Computed values

According to r2SCAN, Mo3MgK2O8 [No. 160] has a volume of 13.7 Å³ per atom. At the r2SCAN level, Ir4Rh2Cr [No. 162] shows a volume of 13.9 Å³ per atom. According to PBEsol, GaY4NaS4 [No. 87] has a D_calc of 4.43 g cm⁻³, an E_compound − E_competing phases of 155 meV per atom and a DOS(EF) of 0.59 per eV per atom. According to r2SCAN+rVV10, the (0001) facet of Ga2SeS [No. 150] has a surface energy of 0.10 J m-2. At the r2SCAN level, Ag5F [P-3m1] shows a D_calc of 9.66 g cm⁻³, an E_compound − E_competing phases of 4 meV per atom, a cohesive energy of the solid of 2.96 eV atom⁻¹ and a DOS(EF) of 0.19 per eV per atom. At the r2SCAN+D4 level, AlSiTe3 [No. 162] shows an E_form of -0.33 eV atom⁻¹. At the r2SCAN level, Ti2Ge [No. 139] shows a net magnetization of 0.00 μB per atom. According to r2SCAN, the (011) facet of Ni3CoSi4 [No. 6] has a r2SCAN-calculated oxygen adsorption energy ΔE_O of -0.34 eV, a r2SCAN-calculated nitrogen adsorption energy ΔE_N of -0.11 eV and an E_ads(N) − E_ads(O) (r2SCAN) of 0.23 eV. According to r2SCAN+rVV10, TiCu2As2 [P-3m1] has a net magnetization of 0.00 μB per atom. At the r2SCAN level, MnHfGe [No. 62] shows a rigidity modulus of 88 GPa and an elastic modulus of 216 GPa. At the r2SCAN+rVV10 level, Mg2Sr4Sb2S3 [No. 164] shows a D_calc of 3.92 g cm⁻³, an E_compound − E_competing phases of 46 meV per atom and a cohesive energy of the solid of 4.12 eV atom⁻¹. At the r2SCAN level, Nb3Bi2BaTlO12 [No. 155] shows a rigidity modulus of 18 GPa and an elastic modulus of 47 GPa. According to HSE06, Sn4TeSe3 [No. 36] has a theoretical Eg of 0.93 eV. At the r2SCAN+rVV10 level, the (0001) facet of BaMg3P2O12S [No. 147] shows a surface energy of 0.16 J m-2. At the r2SCAN level, Zn2Mg2PBr5 [No. 11] shows a volume of 25.1 Å³ per atom. According to r2SCAN, the (110) facet of V3LaO9 [No. 20] has a surface energy of 0.44 J m-2. At the r2SCAN level, SrLiAs [No. 187] shows a r2SCAN electronic dielectric constant of 7.57. At the rev-vdW-DF2 level, GaMgCuSe3 [No. 9] shows a net magnetization of 0.00 μB per atom. According to r2SCAN+U, Mn2CrSbO6 [R32] has a D_calc of 5.64 g cm⁻³ and an E_compound − E_competing phases of 89 meV per atom. According to r2SCANh, Ga24In7ReP32 [No. 215] has a theoretical band-gap energy (incl. SOC) of 1.45 eV, a D_calc of 4.46 g cm⁻³ and an E_compound − E_competing phases of 57 meV per atom. According to r2SCAN, Hf9Al2Hg2N6 [No. 164] has a ⟨γ⟩_Wulff of 1.42 J m-2, a surface area fraction of the dominant form on the equilibrium crystal shape of 42 %, an equilibrium crystal shape (ECS) flatness of 1.71, an elongation of the equilibrium morphology of 1, an ECS sphericity of 0.86 and an E_form (5 nm NP) of -1.124 eV atom⁻¹. In experiments on AlGaO3 (alloy, R-3c), the band gap is 6.45 eV (film, XPS energy-loss onset). According to HSE06 with spin-orbit coupling, AlGaO3 [No. 148] has a theoretical Eg of 6.04 eV. At the r2SCAN level, PdDySb [No. 186] shows an E_form of -1.20 eV atom⁻¹. According to HSE06, In4Ga2SbAs5 [Pmm2] has a theoretical direct band gap of 0.34 eV and a theoretical band-gap energy (incl. SOC) of 0.23 eV.